First-principles data

EAM (force field) predicts that Au2Cu3 in C2/m has a Hill shear modulus of 47.70 GPa and a Young's modulus (Voigt–Reuss–Hill average) of 133.1 GPa. HSE06 gives In incorporated on the Ge sublattice in magnesium metagermanate (MgGeO3) in C2/m (with 16.7% indium) a calculated widest band gap in the vicinity of the Fermi level of 3.078 eV, a calculated highest occupied to lowest unoccupied eigenvalue gap of 1.015 eV, a total spin moment ms of the cell of 1 μB and a highest spin moment of any atom of 0.676 μB. Experimentally, undoped MgGeO3 (Pbca) has an optical gap of 5.68 eV (polycrystal, 295 K, diffuse reflectance). PBEsol predicts that Al incorporated on the Si sublattice (site 3 of 3) in TaSiC2 in P3m1 (with 11.1% aluminum) has a lattice parameter along the a axis of 3.215 Å, a cell length c of 16.41 Å, a doped-site bond distance d_avg, averaged over the 4 nearest neighbours of 2.044 Å and a volume change per atom of 0.933 %. r2SCAN predicts that a neutral Sn vacancy defect in SnSi3 in C2 (silicon-rich, 32 atoms/cell) has an E_form of 2.73 eV. PBE+D3(BJ) gives an ultrathin sheet of InGaSe2 in R3m (2-layer stack) (remark: doubtful) an EA of 4.67 eV. MACE-MPA-0+D3(BJ) (machine-learned potential) predicts that the (0001) surface of GaInO3 in R-3 (14.1 Å film) has a surface energy of 1.55 J/m². PBE+D3(BJ) predicts that a sheet of Zr3SnS8 in P-3m1 (1 layer) has an EA of 6.46 eV. HSE06@PBE gives a neutral S vacancy defect (site 5 of 6) in MgHg2Zn3S6 in Cm (supercell of 24 atoms) a calculated widest band gap in the vicinity of the Fermi level of 1.932 eV and a calculated highest occupied to lowest unoccupied eigenvalue gap of 1.932 eV. GFN1-xTB (tight binding) gives Si3Ge in P-4m2 an ω_max(Γ) of the simulation cell of 435.5 cm-1 and a ΔH_mix from the Fd-3m end members Ge and Si of -72.22 meV atom⁻¹. r2SCAN gives Zr incorporated on the Ta sublattice in Ta2NbN3 in R32 (1/8 substitution) (remark: doubtful) a substitution energy of -0.21 eV. vdW-DF2 predicts that a neutral Zn vacancy defect (site 3 of 3) in Mg2Zn3S4Se in R3m (supercell of 40 atoms) (remark: doubtful: the moment doesn't fit the electron count, so bands are partly filled on this k-mesh) has a total spin moment ms of the cell of 1.568 μB and a highest spin moment of any atom of 0.342 μB. PBEsol predicts that a (11-20)-oriented surface of aluminium nitride (AlN) (9.3 Å thick film) has a nearest-neighbor distance averaged over all atoms of 1.844 Å, a slab thickness between the outermost nuclei of 7.776 Å and a shortest nearest-neighbor distance of 1.792 Å. PBE+D3(BJ) gives a (110)-oriented surface of CsK3 in P4/mmm (15.1 Å thick film) (remark: doubtful) a mean density of states in a window of roughly ±0.2 eV centred on EF of 0.873 states/eV per atom. LDA predicts that a (11-20)-oriented surface of SiGe in R-3m (film thickness: 9.9 Å, termination: H) (remark: doubtful: it includes the strain energy of another functional's geometry) has an E_surf with the bulk solid and H2 molecules as reference states of 0.115 J/m². rev-vdW-DF2 predicts that Pt3TeSe5 in P3m1 has an enthalpy of formation of -0.36 eV/atom. r2SCAN+D3(BJ) predicts that a neutral Ge vacancy defect in Y2GeI2 in R-3m (supercell size: 35 atoms, reference: pure elements) (remark: doubtful: it includes the strain energy of another functional's geometry) has an E_form of 2.90 eV. PBE gives a neutral Si interstitial in Co4NiSi10 in C2/m (45-atom cell) a displacement d_max of the most displaced host atom of 2.056 Å. r2SCAN gives a (11-20)-oriented surface of rubidium hexafluorostannate(IV) (Rb2SnF6) in P-3m1 (9.3 Å thick film) an EA of 2.89 eV. LAK gives a (001)-oriented surface of wolframite nickel(II) tungstate (7.4 Å thick film) (remark: doubtful: it includes the strain energy of another functional's geometry) a surface energy of 1.34 J/m². PET-OMat-S (machine-learned potential) predicts that a neutral N vacancy defect (site 4 of 8) in GeHf5N8 in Pm (supercell size: 28 atoms, reference: pure elements) has an E_form of 0.88 eV. rSCAN predicts that MoSiC2 in P3m1 has a mean density of states in a window of roughly ±0.4 eV centred on EF of 0.440 states/eV per atom. PET-OMat-S (machine-learned potential) predicts that a (101)-oriented surface of CoNiSi4 in P4/mmm (9.3 Å thick film) has a surface energy of 1.31 J/m². r2SCAN gives a (100)-oriented surface of Mn2RuPtP2 in Pmn21 (5.4 Å thick film) a mean density of states in a window of roughly ±0.2 eV centred on EF of 0.562 states/eV per atom, a spin polarization P close to the Fermi level of -1.89 % and a highest spin moment of any atom of 3.699 μB. PET-OMat-S (machine-learned potential) gives Mg incorporated on the In sublattice (next to 1 As and 3 Sb) in In2AlAsSb2 in P3m1 (1 in every 8, with +2% equibiaxial strain parallel to (0001) in the ordered crystal's frame) a substitution energy of 0.05 eV. PBE0@PBE predicts that a (101)-oriented surface of tetragonal platinum monosulfide (9.2 Å thick film) has an EA of 4.74 eV. PBE predicts that an ultrathin sheet of CdAsO3 has an EA of 6.34 eV. PBE0@PBE predicts that CsZnBAs2O8 in P-1 has a calculated VBM–CBM gap of 6.55 eV. SevenNet-0 (machine-learned potential) predicts that Ba2Pd4Bi3As in I4mm (remark: doubtful: it relaxed to a cell whose proportions differ from the given one's by over 8%) has an enthalpy of formation of -0.64 eV/atom. RPBE gives Cd2AuAg in Fm-3m a mean density of states in a window of roughly ±0.4 eV centred on EF of 0.264 states/eV per atom. SCAN gives a neutral Ca-on-Sc antisite in CaScPt4 in F-43m (24-atom cell) a mean density of states in a window of roughly ±0.4 eV centred on EF of 0.633 states/eV per atom. r2SCAN predicts that a neutral Ge vacancy (next to 4 Ge) in Ge2Si in Cm (30-atom cell, Ge-rich) (remark: doubtful: it includes the strain energy of another functional's geometry) has an E_form of 3.45 eV. SevenNet-0 (machine-learned potential) predicts that Pb4Te2SSe in Pmmm has an atomic volume of 32.2 Å³ per atom.